DFT results

formula & space group & system & functional & result & measured \\
\hline
VScAs$_{3}$I$_{3}$ & Pm, no. 6 & +2.4% biaxial strain in the (001) plane & PBE+D3(BJ) & lattice constant a 5.741 Å; lattice constant b 3.821 Å; lattice constant c 10.72 Å; density 5.125 g/cm³; mean distance to the nearest neighbour 2.634 Å; shortest distance from V to its first shell of neighbours 2.592 Å & - \\
ordered Ti$_{0.5}$Hf$_{0.5}$ & Pmm2, no. 25 & +2% uniaxial strain along [100] & PBEsol & lattice constant a 3.045 Å; lattice constant b 4.691 Å; lattice constant c 8.122 Å; density 9.719 g/cm³; mean distance to the nearest neighbour 2.800 Å; shortest distance from Hf to its first shell of neighbours 2.731 Å & - \\
MgZn3O4 & P3m1 & -0.75% biaxial strain in the (10-10) plane & PBE & lattice constant a 3.306 Å; lattice constant c 20.88 Å; density 4.817 g/cm³; mean distance to the nearest neighbour 1.994 Å; shortest distance from O to its first shell of neighbours 1.981 Å; longest distance from O to its first shell of neighbours 2.012 Å & - \\
Cu2CdSnO4 & C2/m & +1% biaxial strain in the (001) plane & PBEsol & lattice constant a 11.88 Å; lattice constant b 3.291 Å; lattice constant c 5.869 Å; density 6.238 g/cm³; mean distance to the nearest neighbour 1.920 Å; shortest distance from O to its first shell of neighbours 1.836 Å & - \\
ordered WS$_{0.5}$Se$_{1.5}$ & P$\bar{6}$m2, no. 187 & - & PBE+D3(BJ) & lattice constant a 3.246 Å; lattice constant c 25.26 Å; density 9.171 g/cm³; mean distance to the nearest neighbour 2.493 Å & - \\
ordered CdS$_{0.6}$Se$_{0.4}$ & R3m, no. 160 & -1% biaxial strain in the (11-20) plane & PBEsol & lattice constant a 4.169 Å; lattice constant c 50.87 Å; density 5.254 g/cm³; mean distance to the nearest neighbour 2.534 Å; shortest distance from Se to its first shell of neighbours 2.597 Å; longest distance from Se to its first shell of neighbours 2.625 Å & - \\
AlB$_{7}$N$_{8}$ & Imm2, no. 44 & - & PBE+D3(BJ) & lattice constant a 2.577 Å; lattice constant b 25.98 Å; lattice constant c 4.532 Å; density 2.350 g/cm³; mean distance to the nearest neighbour 1.477 Å; shortest distance from Al to its first shell of neighbours 1.614 Å & - \\
GaScS$_{3}$ & P3m1, no. 156 & at 1 GPa & PBE+D3(BJ) & lattice constant a 3.671 Å; lattice constant c 8.772 Å; density 3.420 g/cm³; mean distance to the nearest neighbour 2.345 Å; longest distance from S to its first shell of neighbours 2.478 Å; change in volume -2.194 % & - \\
Bi2Te3 & R-3m & - & PBE+D3(BJ) & lattice constant a 4.387 Å; lattice constant c 30.27 Å; density 7.905 g/cm³; mean distance to the nearest neighbour 3.103 Å; shortest distance from Te to its first shell of neighbours 3.069 Å; longest distance from Te to its first shell of neighbours 3.242 Å & a = 4.38, c = 30.5 Å (rhombohedral), density 7.73 g/cm³ (tetradymite) \\
Ga$_{2}$CuAgSe$_{4}$ & I$\bar{4}$, no. 82 & +2% biaxial strain in the (001) plane & PBEsol & lattice constant a 5.854 Å; lattice constant c 10.90 Å; density 5.572 g/cm³; mean distance to the nearest neighbour 2.451 Å; shortest distance from Ga to its first shell of neighbours 2.442 Å; longest distance from Ga to its first shell of neighbours 2.461 Å & - \\
wurtzite InAs & P63mc & - & PBE & lattice constant a 4.367 Å; lattice constant c 7.174 Å; density 5.317 g/cm³; mean distance to the nearest neighbour 2.678 Å & a = 4.274 Å (wurtzite); InAs (zincblende, F-43m): density 5.67 g/cm³ (300 K) \\
Cr$_{4}$YSi$_{2}$ & P4$_{2}$/mnm, no. 136 & - & PBE & lattice constant a 7.060 Å; lattice constant c 4.025 Å & - \\
Zn$_{6}$S$_{5}$Te & Cm, no. 8 & - & PBE & lattice constant a 20.46 Å; lattice constant b 3.944 Å; lattice constant c 6.821 Å; density 4.352 g/cm³; mean distance to the nearest neighbour 2.378 Å; β of the conventional cell 109.4 ° & - \\
MgZn2S2Se & P3m1 & at 2 GPa & PBE & lattice constant a 3.934 Å; lattice constant c 9.659 Å; density 3.825 g/cm³; mean distance to the nearest neighbour 2.366 Å; shortest distance from Se to its first shell of neighbours 2.437 Å; longest distance from Se to its first shell of neighbours 2.567 Å & - \\
Sn$_{3}$PO$_{4}$F$_{3}$ & R3, no. 146 & -1% biaxial strain in the (0001) plane & PBE & lattice constant a 12.20 Å; lattice constant c 4.736 Å; density 4.146 g/cm³; mean distance to the nearest neighbour 1.862 Å; shortest distance from F to its first shell of neighbours 2.117 Å; longest distance from F to its first shell of neighbours 2.320 Å & unstrained Sn3PO4F3 (R3): a = 11.854, c = 4.627 Å (single crystal, 295 K, single-crystal X-ray diffraction) \\
SnPdNiAu & P3m1, no. 156 & - & PBEsol & lattice constant a 3.990 Å; lattice constant c 5.132 Å; density 11.28 g/cm³; mean distance to the nearest neighbour 2.507 Å; shortest distance from Au to its first shell of neighbours 2.532 Å; longest distance from Au to its first shell of neighbours 2.835 Å & - \\
Bi2V2O7 & Fd-3m & - & PBE+U & lattice constant a 10.35 Å & - \\
TiZrBa$_{2}$O$_{6}$ & P4mm, no. 99 & -1.5% biaxial strain in the (001) plane & PBEsol & lattice constant a 5.648 Å; lattice constant c 4.220 Å; density 6.288 g/cm³; mean distance to the nearest neighbour 2.118 Å; shortest distance from Zr to its first shell of neighbours 2.065 Å; longest distance from Zr to its first shell of neighbours 2.144 Å & - \\
GeP$_{3}$ & R$\bar{3}$m, no. 166 & at 2 GPa & PBE & lattice constant a 7.063 Å; lattice constant c 9.787 Å; density 3.901 g/cm³; mean distance to the nearest neighbour 2.292 Å; mean distance from the Ge site to its 6 nearest neighbours 2.637 Å & GeP3 (SnP3 type, R-3m): a = 6.989, c = 9.986 Å (high-pressure phase, hexagonal axes) \\
CuAu-I-type GaAs$_{0.5}$Sb$_{0.5}$ & - & +1.2% biaxial strain in the (001) plane & r²SCAN & lattice constant a 4.225 Å; lattice constant c 5.842 Å; density 5.352 g/cm³; mean distance to the nearest neighbour 2.541 Å; shortest distance from Ga to its first shell of neighbours 2.513 Å; longest distance from Ga to its first shell of neighbours 2.626 Å & - \\
TaSiCSn & P3m1, no. 156 & at 20 GPa & PBEsol & lattice constant a 2.998 Å; lattice constant c 22.55 Å; density 9.642 g/cm³; mean distance to the nearest neighbour 2.115 Å; shortest distance from Si to its first shell of neighbours 1.744 Å; longest distance from Si to its first shell of neighbours 1.848 Å & - \\
SnAgAu$_{2}$ & P$\bar{6}$m2, no. 187 & +2% biaxial strain in the (0001) plane & LDA & lattice constant a 4.248 Å; lattice constant c 5.328 Å; density 12.38 g/cm³; mean distance to the nearest neighbour 2.712 Å; shortest distance from Sn to its first shell of neighbours 2.798 Å; longest distance from Sn to its first shell of neighbours 2.798 Å & - \\
Sn$_{3}$Ge$_{3}$Se$_{3}$TeS$_{2}$ & Amm2, no. 38 & - & PBEsol & lattice constant a 5.786 Å; lattice constant b 5.767 Å; lattice constant c 17.30 Å; density 5.768 g/cm³; mean distance to the nearest neighbour 2.706 Å; shortest distance from Sn to its first shell of neighbours 2.643 Å & - \\
ZrCs$_{2}$PAs & Immm, no. 71 & - & PBE & lattice constant a 5.177 Å; lattice constant b 5.328 Å; lattice constant c 15.06 Å; density 3.701 g/cm³; mean distance to the nearest neighbour 2.985 Å & - \\